corundum-type Ga2O3, +2.4% [0001] uniaxial strain; MACE-MPA-0 (machine-learned potential); total energy per atom referenced to zero strain: 4.415 meV per atom; σ (uniaxial, tension positive): 5.960 GPa
Cu2InAlSe4 (space group P-3m1), +2.25% uniaxial strain along [11-20]; DFT (PBE); cell length a: 3.950 angstrom; c lattice constant: 14.72 angstrom; ρ: 4.808 g/cm³; nearest-neighbor distance averaged over all atoms: 2.373 angstrom; shortest Al–neighbor distance in the first coordination shell: 2.607 angstrom; first-shell Al bond distance (max.): 2.661 angstrom
tetragonal Hf2NbCN2 (space group I4mm); SCAN (remark: doubtful: it includes the strain energy of another functional's geometry); ΔE_f: -1.43 eV atom⁻¹
hexagonal Ti6BSi2 (space group P-62m); DFT (PBE); ΔE_f: -0.66 eV atom⁻¹
trigonal GaYN2 (space group P3m1); r2SCAN meta-GGA; average volume per atom: 14.9 Å³ per atom
cubic ordered BaZr0.5Ti0.5O3 (space group Fm-3m); rigid-ion Morse (force field) (remark: doubtful); relative energy vs. the P4mm polymorph: -7.04 meV per atom
tetragonal Pd5GaAs (space group P4/mmm), +1% [110] uniaxial strain; DFT (PBEsol); mean strain normal to the load axis: -0.306 %
tetragonal NiFe (space group P4/nmm), (110)-plane biaxial strain: +2%, cell clamped out of plane; DFT (PBE); nearest-neighbor distance averaged over all atoms: 2.521 angstrom; shortest Fe–neighbor distance in the first coordination shell: 2.521 angstrom; first-shell Fe bond distance (max.): 2.658 angstrom
tetragonal ordered In0.5Sc0.5N (space group P4/mmm); MACE-MPA-0 (machine-learned potential); bulk modulus B_0: 181 GPa
trigonal ordered GaTe0.25Se0.5S0.25 (space group P3m1), -0.5% [11-20] uniaxial strain; PBE+D3(BJ); electron band mass: 0.12 m0
tetragonal RbKMnF4 (space group I4mm), +1.5% equibiaxial strain in (100); SevenNet-0+D3(BJ) (machine-learned potential); total energy per atom referenced to zero strain: 1.993 meV per atom; average in-plane normal stress (+ tensile, − compressive): 1.169 GPa
CsCl-type RuSi (space group Pm-3m), applied [001]–[110] shear of +3.6%; DFT-LDA (remark: doubtful); mean density of states in a window of roughly ±0.2 eV centred on E_F: 0.116 states/eV per atom
tetragonal WRuN (space group I-4m2); MACE-MPA-0 (machine-learned potential) (remark: without LO-TO splitting); highest Γ-point phonon frequency: 472 cm^-1
monoclinic Pb6SSe5 (space group C2/m); DFT (PBE); average volume per atom: 29.6 Å³ per atom
β-tridymite SiO2 (space group P63/mmc), -1.6% biaxial strain in the (10-10) plane; r2SCAN meta-GGA; electron band mass: 0.61 m0; vs experiment: SiO2 (amorphous): electron mass = 0.5 m_e (film, tunnelling effective mass, thermally grown thin oxide, Fowler-Nordheim tunnelling)
cubic ScN; rev-vdW-DF2; longitudinal wave velocity of the polycrystalline aggregate: 9.877 km/s; isotropic aggregate V_S: 6.118 km/s; Debye temperature from elastic constants: 893.4 K; vs experiment: Debye temperature = 721 K
Nb8CN7 (space group P-3m1), +3% shear strain between [1-100] and [0001]; DFT (PBE); nearest-neighbor distance averaged over all atoms: 2.188 angstrom; shortest Nb–neighbor distance in the first coordination shell: 2.180 angstrom; first-shell Nb bond distance (max.): 2.256 angstrom
ordered BiGaSe0.5TeS1.5, 2D form; r2SCAN+rVV10 (remark: doubtful); electron affinity: 5.02 eV
trigonal In6P2NAs3 (space group P31m); revPBE (remark: doubtful: it includes the strain energy of another functional's geometry); ΔE_f: -0.12 eV atom⁻¹
rhombohedral ordered MgTi0.5Hf0.5O3 (space group R3); LAK (remark: doubtful); hole eff. mass (directional harmonic avg.): 2.726 m0
SiGe (space group Cm), -3% biaxial strain in the (010) plane; DFT (PBEsol); cell length a: 19.80 angstrom; unit-cell edge length b: 4.005 angstrom; c lattice constant: 6.599 angstrom; ρ: 4.068 g/cm³; nearest-neighbor distance averaged over all atoms: 2.352 angstrom; shortest Si–neighbor distance in the first coordination shell: 2.318 angstrom
LaYS3 (space group P3m1); GW (G0W0@PBE); calculated lowest direct band-gap energy E_dir: 3.076 eV; vs experiment: LaYS3 (P21/m): band gap = 2.0 eV (at an unstated temperature)
Mo4FeCoB4 (space group P4/m), -1% biaxial strain in the (110) plane; revPBE; magnetization M: 0.19 Bohr magnetons per atom
hexagonal TaO2 (space group P6_3/mmc); PBE+D3(BJ); mean density of states in a window of roughly ±0.2 eV centred on E_F: 0.906 states/eV per atom
cubic CaPt2Cd (space group Fm-3m); r2SCAN meta-GGA; average electron speed at the Fermi level: 7.163 10⁵ m/s
tetragonal CrNbCN (space group P4/mmm); MACE-MPA-0 (machine-learned potential) (remark: not the ground state); C44: 76.76 GPa; ν_VRH: 0.281; longitudinal wave velocity of the polycrystalline aggregate: 7.043 km/s; isotropic aggregate V_S: 3.889 km/s; Debye temperature from elastic constants: 599.4 K
TiSi5N8 (space group I-4); DFT (PBEsol); ρ: 3.533 g/cm³; nearest-neighbor distance averaged over all atoms: 1.754 angstrom; cell length a: 6.565 angstrom; c lattice constant: 6.552 angstrom; average of the 4 shortest interatomic distances from the Ti site: 1.881 angstrom
Ti2ZrSnO8 (space group I-4), +1.2% uniaxial strain along [001]; rigid-ion Morse (force field); total energy per atom referenced to zero strain: 0.851 meV per atom; σ (uniaxial, tension positive): 1.976 GPa
zinc-blende GaAs; DFT (PBE); cell length a: 5.748 angstrom; ρ: 5.060 g/cm³; nearest-neighbor distance averaged over all atoms: 2.489 angstrom; vs experiment: a = 5.65 Å (300 K), density = 5.3165 g/cm³ (300 K)
hexagonal TcN (space group P6_3/mmc); PET-MAD-S 1.6 (machine-learned potential); ΔE_f: -0.02 eV atom⁻¹
rhombohedral InSb3Se3Te3 (space group R3m); PBE+D3(BJ); ΔE_f: -0.22 eV atom⁻¹
cubic WCrO6 (space group Fm-3m); DFT (PBE) (remark: doubtful); ΔE_f: -1.67 eV atom⁻¹